At the GGA-PBEsol level, Rh2Ni4AlGe5 in I4/mmm shows an average volume per atom of 13 Å^3/atom.
According to r²SCAN, tungsten mononitride in Cm has an average volume per atom of 11 Å^3/atom. In the lab, WN (P-6m2) shows a volume of 10.23 Å³/atom (diffraction).
At the PET-OMat-S (machine-learned potential) level, YNiP2 in I-4m2 shows an average volume per atom of 17 Å^3/atom.
At the r²SCAN level, CoPt8 in I4/mmm ((001) plane strained biaxially by +1.5%) shows an average volume per atom of 15 Å^3/atom.
According to HISS, MnGaSi in I4/mmm ((001) plane strained biaxially by +1%) has an average volume per atom of 13 Å^3/atom.
According to rVV10, Th3Se3H3IBr2 in Cm has an average volume per atom of 25 Å^3/atom.
At the r²SCAN level, Re2FeSn3 in Cmmm (remark: doubtful) shows an average volume per atom of 20 Å^3/atom.
At the PET-OMat-S (machine-learned potential) level, Ta3Os2RuFe3Zn3 in Imm2 shows an average volume per atom of 14 Å^3/atom.
At the BEEF-vdW level, Zr2InC in R3m shows an average volume per atom of 19 Å^3/atom.
According to HSE, AgMg3Zn2 in Amm2 has an average volume per atom of 18 Å^3/atom.
At the LDA level, BaPdSiGe2 in I4mm ((100) plane strained biaxially by +2%) shows an average volume per atom of 20 Å^3/atom.
At the GGA-PBEsol level, GaAlNAs in P3m1 shows an average volume per atom of 16 Å^3/atom.
According to HSE12s, Zr2Ti3VO2 in Imm2 (-1.2% uniaxial strain along [010]) has an average volume per atom of 14 Å^3/atom.
According to SevenNet-l3i5+D3(BJ) (machine-learned potential), ZrPtO4 in I4_1md has an average volume per atom of 12 Å^3/atom.
According to PET-OMAD-S (machine-learned potential), trigonal BaSi2 in P-3m1 has an average volume per atom of 25 Å^3/atom. In experiments on it, the volume is 25.20 Å³/atom (diffraction).
According to PET-OMat-S+D3(BJ) (machine-learned potential), K2Li2ZrTe4 in C222 has an average volume per atom of 32 Å^3/atom.